formula; symmetry; system; method; remark; result; expt.
Zn₂Pb₄I₁₁Br; Pm; -; rVV10; -; lowest Γ-point phonon frequency excluding acoustic modes (imaginary reported as negative) 11.02 cm⁻¹; -
Cu₂C₃S₃; P1̄; pressure: 9 GPa; DFT-HSE06; -; calculated electronic band gap 0.00 eV; -
Al3GaP4S12Se4; P1; -; DFT-r2SCAN; -; "unit cell dimension a 8.027 Å; b-axis length 8.849 Å; c 9.925 Å; crystallographic density Dx 2.841 g/cm³; average nearest-neighbor distance ⟨dNN⟩ 2.115 Å; min. Al–1NN distance 2.272 Å"; -
Y₃PdIn₅; P6̄2m; +1.5% [11̄00] uniaxial strain; HISS; -; calculated electronic band gap 0.00 eV; -
Zr₂FePd; P4/mmm; FM configuration; DFT-r2SCAN; -; "D(E) averaged from about 0.4 eV below to about 0.4 eV above EF 0.807 states/eV per atom; spin polarization near EF -0.91 %; maximum local spin moment 1.999 Bohr magnetons"; -
VMnAl₂; P4/mmm; -; DFT-PBEsol; -; "elastic tensor component C13 127.3 GPa; elastic tensor component C33 134.8 GPa; elastic tensor component C44 134.7 GPa; maximum local spin moment 2.256 Bohr magnetons; magnetocrystalline anisotropy energy (positive for an easy axis) 0.066 meV/atom; MCA energy density (+ easy axis, − easy plane) 0.791 MJ/m³"; -
Ru3Ir2PdNi6; Pmm2; on the lattice of Fe3Ir2PdNi6; DFT-PBEsol; -; "average nearest-neighbor distance ⟨dNN⟩ 2.507 Å; average Ru-site bond length (12 nearest neighbors) 2.548 Å"; -
C₂H₆N₁₀S₂; P1̄; (001) plane strained biaxially by +0.5%; HSE06+D3; -; "calculated minimum vertical band gap 3.475 eV; E_strain 0.002 meV/atom; average in-plane normal stress (+ tensile, − compressive) 0.246 GPa"; -
HfGeO4; Cmmm; -; PBE0; -; calculated minimum vertical band gap 3.946 eV; -
LuCu₂Si; Cmcm; (100) plane strained biaxially by +2%; DFT-PBEsol; -; cell volume per atom 15.6 Å³ per atom; -
La₂PtPd; Pmc2₁; -; PET-OMat-S (machine-learned potential); -; E_form -1.00 eV/atom; -
KSrGeO₃F; P6̄m2; -; DFT-r2SCAN; doubtful; hole effective mass mh* harmonically averaged over directions 1.608 m_e; -
AgNiRhCl₆; P3̄1m; -; PBEsol+SOC; -; magnetization M 0.22 μ_B/atom; -
alpha-NbO₂; -; -; MACE-MPA-0 (machine-learned potential); -; cell volume per atom 12.2 Å³ per atom; volume = 11.72 Å³/atom (diffraction)
TaWPtS₆; Cm; -; BEEF-vdW; doubtful: the average over energy may be far from the value at the Fermi level itself, and can even change the other way; D(E) averaged from about 0.2 eV below to about 0.2 eV above EF 0.421 states/eV per atom; -
NbHf₂O₆; P4₂/mnm; -; DFT-r2SCAN; -; cell volume per atom 12.2 Å³ per atom; -
Sn₄C₂AsSe; P6̄m2; -; PET-MAD-S 1.6 (machine-learned potential); -; cell volume per atom 18.7 Å³ per atom; -
CuO; Cmce; +1% uniaxial strain along [100], other dimensions held; DFT-r2SCAN; -; "D(E) averaged from about 0.2 eV below to about 0.2 eV above EF 0.610 states/eV per atom; E_strain 1.073 meV/atom; uniaxial stress (tension positive) 3.610 GPa"; -
FeCuSe3; R-3; -; rev-vdW-DF2; -; "D(E) averaged from about 0.2 eV below to about 0.2 eV above EF 0.899 states/eV per atom; maximum local spin moment 0.803 Bohr magnetons"; -
MoW₂Al₆; C222; pressure: 6 GPa; WC; -; D(E) averaged from about 0.2 eV below to about 0.2 eV above EF 0.691 states/eV per atom; -
SrCoAl₂; Cmcm; -; DFT-HSE06; -; D(E) averaged from about 0.2 eV below to about 0.2 eV above EF 0.422 states/eV per atom; -
Al8As3Sb5; R3m; -; OFR2; -; me* 0.12 m_e; -
C₂H₁₂Ga₂N₂; P2₁/c; pressure: 1.5 GPa; HSE06+D3; -; "distance from N to its farthest first-shell neighbor 1.020 Å; volume change -10.71 %"; -
Sr₄Ni₃PtIn₄; Pm; -; optPBE-vdW; doubtful: it includes the strain energy of another functional's geometry; E_form -0.42 eV/atom; -